DFT results

Ba2V3O9·H2O [Cm] by r²SCAN+U -> heat of formation -2.51 eV atom⁻¹
MnO₃Tc [R3c] by r²SCAN+U+rVV10 fit to orders, mean field -> mean-field Néel temperature T_N from energy mapping 685 K
B₃Ni₇ [P6₃mc] by r²SCAN -> heat of formation -0.26 eV atom⁻¹
MnO₈V₂Zr [I-4m2] by r²SCAN+U -> net spin moment 0.00 Bohr magnetons per atom
CsTlCl2 [Imma] by r²SCAN+rVV10 -> heat of formation -1.76 eV atom⁻¹
Br₄Cs₂Mg [P2₁/c] by HSEsol -> calculated VBM–CBM gap 5.41 eV
GdN₄NbTi [Amm2] by r²SCAN -> bulk elastic modulus 219 GPa
Cr₇Fe₅Li₁₀O₂₆ [P1] by r²SCAN+U -> volumetric mass density 3.73 g cm⁻³, decomposition energy ΔEd (compound minus competing phases) 66 meV atom⁻¹, electronic DOS g(EF) 0.09 per eV per atom
Cl₂CuF₄Ti [I-4m2] by r²SCAN+U (remark: the magnetic order is undecided) -> maximum magnetic moment on an individual atom 0.58 μB, magnetisation μ0M 0.08 T, spin polarization ratio at the Fermi energy (absolute value) 77 %, min(E_non-FM) − EFM 0.0 meV per magnetic atom
Al₄Ni₃Si₆Y₂ [I4/mmm] by GGA-PBE -> calculated VBM–CBM gap 0.00 eV
Na2NiPdO4 [P2/m] by r²SCAN+U -> V/N 10.6 A^3/atom
AgKSe [P6₃/mmc] by HSE06 -> calculated direct band gap 1.06 eV
Bi₂NiTi₄ [I4/mcm], ISPIN = 1 by r²SCAN -> V/N 19.3 A^3/atom
TiMoCl6 [C2] by r²SCAN+U+rVV10 -> maximum magnetic moment on an individual atom 2.13 μB, magnetisation μ0M 0.12 T
calcium sulfate [I4₁/a] by r²SCAN -> high-frequency dielectric constant ε∞ (r2SCAN) 2.81 [experiment: CaSO4 (anhydrite, Cmcm): electronic permittivity = 2.5 (polycrystal, at optical frequencies)]
CdCO3 [Pnma] by r²SCAN -> V/N 11.8 A^3/atom [experiment: CdCO3 (R-3c): volume = 11.39 Å³/atom (diffraction)]